Calculated properties

| Compound | Space group | Case | Functional | Remark | Result | lab value |
|---|---|---|---|---|---|---|
| Al5GaN6 | R3, rhombohedral | - | SevenNet-l3i5 (machine-learned potential) | - | bulk modulus 192 GPa | - |
| IMgPZn | - | sheet, in-plane uniaxial ε = +1%, ⊥ shortest lattice translation | HSE06@PBE | - | calculated E_g 1.8 eV | - |
| AlAs3In3Sb | R3m, rhombohedral | - | PET-OMat-S (machine-learned potential) | - | bulk modulus 47 GPa | - |
| Cd3Mg2O5 | R3m, rhombohedral | - | MACE-MPA-0 (machine-learned potential) | - | atomic volume 15 Å3/atom | - |
| GaS (gallium(II) sulfide) | P-6m2, hexagonal | - | MS2 | - | calculated minimum direct band gap 2.243 eV | GaS (P63/mmc): smallest direct gap 2.92 eV (modulated reflectance at room temperature) |
| KO6Sn2Y | Fm-3m, cubic | - | SCAN | doubtful | reciprocal of the direction-averaged inverse hole effective mass 1.033 m_e | - |
| In4SSe3 | - | sheet, under an in-plane biaxial strain of +2% | HSE06@PBE | doubtful | EA 4.6 eV | - |
| Mo3O12W | Pm, monoclinic | - | rVV10 | - | reciprocal of the direction-averaged inverse hole effective mass 1.795 m_e | - |
| InBNP | Amm2 | - | rVV10 | - | calculated E_g 0.0 eV | - |
| AlNi4Ti | F-43m, cubic | biaxial ε_∥ = -0.8%, (001) plane | r2SCAN | - | crystal density 7.227 g/cm^3; mean nearest-neighbor separation 2.444 Å; shortest Ni–neighbor distance in the first coordination shell 2.307 Å; longest Ni bond length in the first coordination shell 2.335 Å; ε_zz (z normal to the (001) plane) 0.880 % | - |
| AlAs4Ga2In | P-4m2, tetragonal | -2.4% [100] uniaxial strain | GW (G0W0 from PBE) | - | calculated E_g 1.1 eV | - |
| Co2Cu4NiPt | P4mm, tetragonal | - | SevenNet-0 (machine-learned potential) | - | ΔE_f 0.0 eV atom⁻¹ | - |